compound, space group, case, experiment, functional, remark, result
trigonal GeSiCSn, "P3m1, no. 156", "bismuth-on-tin substitution (BiSn), 1/9 substitution", -, DFT (PBEsol), -, cell length a 3.725 Å; lattice constant c 6.195 Å; mean dopant-site bond length (CN = 3) 2.457 Å; atomic volume change ΔΩ/Ω0 1.452 %
Ge7Si5, P1, -, -, DFT (PBEsol), -, cell length a 5.562 Å; b-axis lattice constant 6.817 Å; lattice constant c 7.865 Å
triclinic SnGeSi10, "P1, no. 1", -, -, DFT (PBE), -, cell length a 3.951 Å; b-axis lattice constant 6.852 Å; lattice constant c 10.47 Å
tetragonal lanthanum niobate, -, "strontium-on-lanthanum substitution (SrLa), 1/4 substitution", -, r2SCAN meta-GGA, -, cell length a 5.419 Å; lattice constant c 11.62 Å; mean dopant-site bond length (CN = 8) 2.568 Å; atomic volume change ΔΩ/Ω0 0.742 %
indium(III) telluride, -, nanosheet, -, DFT (PBE), -, cell length a 4.275 Å; mean nearest-neighbour distance 2.957 Å; thickness excluding van der Waals radii 7.080 Å; mean bond length at the Te site for 3-fold coordination 2.996 Å
NaFeAs, P4/nmm, "Cu substituting for Fe, 12.5% Cu", -, DFT (PBEsol), "doubtful: the cells may be in different spin or electronic states, so their differences needn't come from the stated change", cell length a 3.910 Å; lattice constant c 6.910 Å; atomic volume change ΔΩ/Ω0 2.671 %
HfTiSe2Te2, Pm, "As substituting for Te (next to 1 Hf and 2 Ti), 1 in 8", -, r2SCAN+D3(BJ), -, cell length a 6.432 Å; b-axis lattice constant 3.734 Å; lattice constant c 6.449 Å; mean dopant-site bond length (CN = 3) 2.570 Å; atomic volume change ΔΩ/Ω0 -1.583 %
Ca4In4SbAs3, R3m, -, -, DFT (PBEsol), -, cell length a 8.367 Å; lattice constant c 16.40 Å
trigonal AlCaAs, "P3m1, no. 156", -, -, DFT (PBEsol), -, cell length a 3.962 Å; lattice constant c 5.294 Å
orthorhombic magnesium silicon nitride, -, -, "a = 5.271, b = 6.469, c = 4.984 Å (10 K, time-of-flight neutron powder diffraction, on the paper's own axes)", DFT (PBEsol), -, cell length a 5.276 Å; b-axis lattice constant 6.472 Å; lattice constant c 4.994 Å
Ta4Nb2CN5, Pm, -, -, DFT (PBE), -, cell length a 5.235 Å; b-axis lattice constant 2.923 Å; lattice constant c 9.139 Å; mass density 11.77 g/cm^3; mean nearest-neighbour distance 2.093 Å; angle β between the conventional lattice vectors a and c 90.04 deg
monoclinic iron arsenic sulfide, "P21/c, no. 14", -, "a = 5.761, b = 5.684, c = 5.767 Å (single crystal, 298 K, single-crystal X-ray diffraction, on the paper's own axes), density = 6.204 g/cm³ (arsenopyrite, natural mineral, slightly As-rich)", DFT-LDA, -, cell length a 5.621 Å; b-axis lattice constant 5.550 Å; lattice constant c 5.644 Å; mass density 6.635 g/cm^3; mean nearest-neighbour distance 2.208 Å; angle β between the conventional lattice vectors a and c 112.2 deg
trigonal WTaS3Te, "P3m1, no. 156", "nitrogen-on-sulfur substitution (NS) (site 3 of 3), 8.33% N-doped", -, PBE+D3(BJ), -, cell length a 3.296 Å; lattice constant c 12.37 Å; mean dopant-site bond length (CN = 3) 2.039 Å; atomic volume change ΔΩ/Ω0 -0.870 %
rhombohedral AlTiO3, "R3c, no. 161", -, -, DFT-LDA, -, cell length a 4.913 Å; lattice constant c 13.20 Å; mass density 4.436 g/cm^3; mean nearest-neighbour distance 1.880 Å; shortest nearest-neighbor distance 1.854 Å
tetragonal Al3PAs2, "I-4m2, no. 119", -, -, r2SCAN meta-GGA, -, cell length a 3.965 Å; lattice constant c 16.82 Å
trigonal In2AsSb, "P3m1, no. 156", -, -, DFT (PBEsol), -, cell length a 4.449 Å; lattice constant c 7.326 Å
tetragonal HgLa, "P4/mmm, no. 123", "gallium-on-mercury substitution (GaHg), +3% (001) epitaxial strain, dopant fraction 1/16", -, DFT (PBEsol), -, cell length a 3.957 Å; lattice constant c 3.650 Å; mean dopant-site bond length (CN = 14) 3.529 Å; atomic volume change ΔΩ/Ω0 -0.453 %
WMoS4, R3m, "V substituting for Mo, 1 in 4", -, PBE+D3(BJ), -, cell length a 3.162 Å; lattice constant c 35.37 Å; mean dopant-site bond length (CN = 6) 2.344 Å; atomic volume change ΔΩ/Ω0 -1.544 %
beta-germanium nitride, -, -, "a = 8.028, c = 3.077 Å (β)", DFT (PBEsol), -, cell length a 8.093 Å; lattice constant c 3.098 Å
3R-gallium selenide, -, -, "a = 3.74, c = 23.86 Å (hexagonal, c = 23.86 polytype); GaSe (hexagonal): density = 5.03 g/cm³ (300 K)", rev-vdW-DF2, -, cell length a 3.792 Å; lattice constant c 23.99 Å; mass density 4.959 g/cm^3; mean nearest-neighbour distance 2.469 Å; average interlayer spacing 7.997 Å
orthorhombic Zr3HfO8, "Amm2, no. 38", "niobium-on-zirconium substitution (NbZr) (site 2 of 2), 1/6 substitution", -, r2SCAN meta-GGA, -, cell length a 3.592 Å; b-axis lattice constant 7.179 Å; lattice constant c 10.36 Å; mean dopant-site bond length (CN = 4) 2.002 Å; atomic volume change ΔΩ/Ω0 -0.762 %
YScTa2O8, P2, -, -, DFT (PBE), -, cell length a 4.980 Å; b-axis lattice constant 5.777 Å; lattice constant c 5.235 Å
α-magnesium chloride, -, "selenium-on-chlorine substitution (SeCl), doped with 3.12% selenium and biaxially strained by +2% in the (0001) plane", -, PBE+D3(BJ), -, cell length a 3.689 Å; lattice constant c 17.32 Å; mean dopant-site bond length (CN = 3) 2.614 Å; atomic volume change ΔΩ/Ω0 -0.117 %
orthorhombic Au3Li, "Fmmm, no. 69", -, -, DFT-LDA, -, cell length a 5.530 Å; b-axis lattice constant 5.526 Å; lattice constant c 8.154 Å; mass density 15.94 g/cm^3; mean nearest-neighbour distance 2.763 Å; mean bond length at the Au site for 12-fold coordination 2.804 Å
δ-Ni3Nb, -, -, "a = 4.26, b = 5.116, c = 4.565 Å (diffraction, on the paper's own axes)", DFT (PBEsol), -, cell length a 4.195 Å; b-axis lattice constant 5.046 Å; lattice constant c 4.495 Å; mass density 9.388 g/cm^3; mean nearest-neighbour distance 2.498 Å; shortest nearest-neighbor distance 2.488 Å
rhombohedral alumina, "R-3, no. 148", "cerium-on-aluminum substitution (CeAl) (site 2 of 3), 1/16 substitution", -, DFT (PBE), -, cell length a 4.890 Å; lattice constant c 14.50 Å; mean dopant-site bond length (CN = 6) 2.273 Å; atomic volume change ΔΩ/Ω0 8.701 %
rhombohedral Al3GaInAs5, "R3m, no. 160", "silicon-on-aluminum substitution (SiAl) (site 3 of 3), 1/12 substitution", -, DFT (PBE), -, cell length a 4.128 Å; lattice constant c 50.31 Å; mean dopant-site bond length (CN = 4) 2.475 Å; atomic volume change ΔΩ/Ω0 0.269 %
hexagonal AlW3C2, "P63/mmc, no. 194", "gallium-on-aluminum substitution (GaAl), 25% Ga-doped", -, DFT-LDA, -, cell length a 3.035 Å; lattice constant c 18.29 Å; mean dopant-site bond length (CN = 12) 2.892 Å; atomic volume change ΔΩ/Ω0 -0.233 %
wurtzite lithium bromide, -, -, -, r2SCAN meta-GGA, doubtful, cell length a 4.146 Å
CuGaTe2, R-3m, "Co substituting for Cu, 1 in 7", -, DFT (PBE), -, cell length a 4.024 Å; lattice constant c 19.79 Å; mean dopant-site bond length (CN = 6) 2.620 Å; atomic volume change ΔΩ/Ω0 -0.107 %
trigonal ZnCdO2, "P3m1, no. 156", "aluminum-on-zinc substitution (AlZn) (site 2 of 2), 1/8 substitution", -, DFT (PBE), -, cell length a 3.422 Å; lattice constant c 11.44 Å; mean dopant-site bond length (CN = 4) 1.843 Å; atomic volume change ΔΩ/Ω0 -0.468 %
rhombohedral WZrCO, "R3m, no. 160", "titanium-on-zirconium substitution (TiZr), 1/7 substitution", -, DFT (PBEsol), -, cell length a 3.126 Å; lattice constant c 16.16 Å; mean dopant-site bond length (CN = 6) 2.125 Å; atomic volume change ΔΩ/Ω0 -2.118 %